Computed values

r2SCAN meta-GGA gives a sheet of Al2TeSe an ionization potential (IP) of 5.8 eV.
DFT (PBE) predicts that the matlockite-type SrFBr(100) surface (P4/nmm, #129) (film thickness 4.2 Å) has an ionization potential (IP) of 7.3 eV.
DFT-LDA gives a sheet of Sb2Te3 (R-3m) (3 layers) an ionization potential (IP) of 4.9 eV.
vdW-DF-cx gives an atomically thin sheet of SnHfS3Se (Cm, #8) (2 monolayers) (remark: doubtful) an ionization potential (IP) of 6.3 eV.
HSE06@PBE predicts that an atomically thin sheet of Pt2Sn2Se5S3 (remark: doubtful: the reference from which the result counts may be unsound) has an ionization potential (IP) of 5.8 eV.
r2SCAN meta-GGA gives the ilmenite BiNaO3(11-20) surface (R-3, #148) (film thickness 5.6 Å) an ionization potential (IP) of 6.9 eV.
HSE06@PBE predicts that the ZnSiO3(100) surface (C2/m, #12) (film thickness 17.8 Å) has an ionization potential (IP) of 7.7 eV.
HSE06@PBE predicts that an atomically thin sheet of ordered In0.5Ga0.5Se (P-3m1, #164) (3 monolayers) (remark: doubtful) has an ionization potential (IP) of 5.7 eV.
HSE06 hybrid DFT gives the Ge5SSeTe3(010) surface (Cm, #8) (film thickness 8.2 Å) an ionization potential (IP) of 5.2 eV.
r2SCAN meta-GGA predicts that the Cd3MgS2Te2(11-20) surface (R3m, #160) (film thickness 6.5 Å) has an ionization potential (IP) of 5.8 eV.
PBE+D4 predicts that the ordered NaCl0.5Br0.5(11-20) surface (R-3m, #166) (film thickness 4.0 Å) has an ionization potential (IP) of 6.3 eV.
LAK predicts that the Hg2MgS3(11-20) surface (P3m1, #156) (film thickness 4.1 Å) has an ionization potential (IP) of 6.2 eV.
DFT (PBE) predicts that a (001) film of KI (about 11 Å thick) has an ionization potential (IP) of 5.7 eV.
DFT-LDA predicts that an atomically thin sheet of Sb6STe8 (C2/m, #12) (2 monolayers) has an ionization potential (IP) of 4.8 eV.
HSE06@PBE predicts that an atomically thin sheet of ordered GaTe0.5Se0.5 (P3m1, #156) (2 monolayers) has an ionization potential (IP) of 5.3 eV.
DFT (PBEsol) gives the baddeleyite-type TiO2(001) surface (film thickness 4.9 Å) an ionization potential (IP) of 7.5 eV. Measurements on TiO2 (P42/mnm) find an ionisation energy of 7.57 eV (single crystal, (001) face, UPS work function plus XPS valence-band edge).
DFT (PBE) gives the SnCdTe3(11-20) surface (R3m, #160) (film thickness 8.9 Å) an ionization potential (IP) of 4.8 eV.
DFT-LDA predicts that a germanium substitutional on indium (Ge(In)) in a sheet of InBiS3 (site fraction 1/7) (remark: doubtful) has an ionization potential (IP) of 5.7 eV.
DFT (PBEsol) gives the MoHfO5(010) surface (Cm, #8) (film thickness 5.7 Å) an ionization potential (IP) of 6.9 eV.
r2SCAN meta-GGA gives the (100) surface of matlockite-type BaFCl (P4/nmm) (6.5 Å film) an ionization potential (IP) of 6.0 eV.
PBE+D3 gives an atomically thin sheet of Ga2In3AlSe6 (remark: doubtful) an ionization potential (IP) of 5.8 eV.
HSE06@PBE predicts that a sheet of Ga2SeS (P63mc) (3 layers) (remark: doubtful) has an ionization potential (IP) of 5.6 eV.
HSEsol predicts that a (010) film of ScIn2AlN4 (about 8 Å thick (on the ordered crystal's own axes)) has an ionization potential (IP) of 5.6 eV.
DFT-LDA predicts that an atomically thin sheet of As2Te3 (C2/m, #12) (2 monolayers) has an ionization potential (IP) of 4.9 eV.
HSE06@PBE gives the ordered Ge0.25Si0.75O2(010) surface (Immm, #71) (film thickness 9.1 Å) an ionization potential (IP) of 9.2 eV.
DFT (PBEsol) gives the orthorhombic-I HfO2(001) surface (film thickness 15.1 Å) an ionization potential (IP) of 7.2 eV.
DFT (PBE) predicts that the w-BN(10-10) surface (P63mc, #186) (film thickness 6.6 Å) has an ionization potential (IP) of 5.8 eV.
r2SCAN meta-GGA gives the α-GeTe(11-20) surface (film thickness 4.2 Å) an ionization potential (IP) of 4.8 eV.
LAK gives the Ta2O5(010) surface (Cmmm, #65) (film thickness 13.0 Å) an ionization potential (IP) of 5.9 eV.
revTPSS predicts that a film with its surfaces parallel to the (0001) planes of Si3N4 (roughly 7 Å in thickness, outermost N sites occupied by Sb) has an ionization potential (IP) of 5.3 eV.
rVV10 predicts that an atomically thin sheet of rhombohedral MoS2 (3 monolayers) (remark: doubtful) has an ionization potential (IP) of 5.4 eV. Measurements on MoS2 (2H monolayer, P63/mmc) find an ionisation energy of 6.02 eV (monolayer, UPS).
DFT (PBE) gives the (11-20) surface of MgHgS2 (R3m) (6.2 Å film) an ionization potential (IP) of 5.9 eV.